compound, symmetry, case, theory, remark, result, experimental value
ScCa₂BiO₆, "P4/mmm, #123", -, PBEsol, doubtful: the gap is so narrow that the bands may be inverted, electron band mass 0.26 mₑ, -
ZnGeN₂, "Ima2, #46", -, r²SCAN, -, V/N 13.5 Å3/atom, ZnGeN2 (Pna21): volume 11.40 Å³/atom (diffraction)
AuTeI, "P2₁/c, #14", -, PBE+D4, doubtful: it includes the strain energy of another functional's geometry, formation energy per atom -0.23 eV/atom, -
TiV₂NbO₈, "Pmmm, #47", under uniaxial strain of -0.8% in the [100] direction, PBE, -, electronic density of states near the Fermi level (within about 0.4 eV) 0.485 states/eV per atom; spin polarisation near the Fermi level 76.25 %; largest local spin magnetic moment μ_spin 1.275 μB; strain energy 0.711 meV atom⁻¹; σ_uniaxial (tensile > 0) -2.350 GPa, -
MgCdS2, P3m1, -, PBE, without LO-TO splitting, maximum zone-center phonon frequency (no LO-TO splitting) 316 cm⁻¹, -
wurtzite ZnSe, P63mc, -, PBEsol, -, a 3.976 Å; length of lattice vector c 6.533 Å; mass density 5.359 g/cc; mean nearest-neighbor separation 2.439 Å, "a = 4.003, c = 6.54 Å (wurtzite), density 5.266 g/cm³ (wurtzite)"
NaLaPd10, P6/mmm, -, PET-OMat-S (machine-learned potential), -, V/N 18.5 Å3/atom, -
Ti3Co3Ge2Si, P-62m, -4.5% biaxial strain in the (0001) plane, LAK, -, electronic density of states near the Fermi level (within about 0.2 eV) 0.460 states/eV per atom; largest local spin magnetic moment μ_spin 0.005 μB, -
ordered CoGe₀.₂₅Si₀.₇₅, "R3, #146", "biaxial ε_∥ = -2.25%, (0001) plane", PBE, -, "strain energy 14.35 meV atom⁻¹; average in-plane normal stress (+ tensile, − compressive) -9.098 GPa", -
Mn₂SbNbO₇, "Ima2, #46", -, PBE+U, -, a 10.62 Å; unit cell dimension b 7.300 Å; length of lattice vector c 7.458 Å, -
B₃N₂P, "Imm2, #44", under uniaxial strain of -0.8% in the [100] direction, r²SCAN, doubtful, hole effective mass (harmonic mean over directions) 0.349 mₑ, -
NbWS₄, -, 2D form, rev-vdW-DF2, -, formation energy per atom -0.98 eV/atom, -
PbHfO3, P4mm, +0.8% uniaxial strain along [001], PET-OMat-S (machine-learned potential), -, strain energy 0.383 meV atom⁻¹; σ_uniaxial (tensile > 0) 1.024 GPa, -
ordered AlSe₀.₅S₀.₅, -, 2D form, LDA, without LO-TO splitting, maximum zone-center phonon frequency (no LO-TO splitting) 485 cm⁻¹, -
TiN, P63/mmc, -, PET-MAD-S 1.6 (machine-learned potential), -, V/N 9.9 Å3/atom, TiN (Fm-3m): volume 9.49 Å³/atom (diffraction)
CdZn₂SSe₂, "Cm, #8", -, HSE06@PBE, -, calculated minimum direct band gap 1.871 eV, -
TaVSe₅, "I4mm, #107", -, PBEsol, -, formation energy per atom -0.17 eV/atom, -
KBiCl₄, -, 2D form, PBEsol, doubtful, electron band mass 0.64 mₑ, -
CsCl-type AuMg, -, -, PBEsol, doubtful, average electron speed at the Fermi level 13.45 10⁵ m/s, -
Y2AsPO8, I-4m2, -, vdW-DF-cx, -, V/N 12.6 Å3/atom, -
InGa₃Al₂N₆, "P3m1, #156", "under biaxial strain of +2% in the (11-20) plane, other dimensions fixed", PBEsol, -, mean nearest-neighbor separation 1.963 Å; minimum first-shell coordination distance d_min of In 2.089 Å; longest In–neighbour distance in the first coordination sphere 2.214 Å, -
TiSnSe₄, "P2/m, #10", -, r2SCAN+rVV10, -, calculated E_gap 0.00 eV, -
GaPt7, Fm-3m, -, MACE-MPA-0 (machine-learned potential), -, formation energy per atom -0.24 eV/atom, -
ordered RuGe₀.₂₅Si₀.₇₅, "R3, #146", under uniaxial strain of -1.2% in the [0001] direction, r²SCAN, -, strain energy 2.129 meV atom⁻¹; σ_uniaxial (tensile > 0) -4.176 GPa, -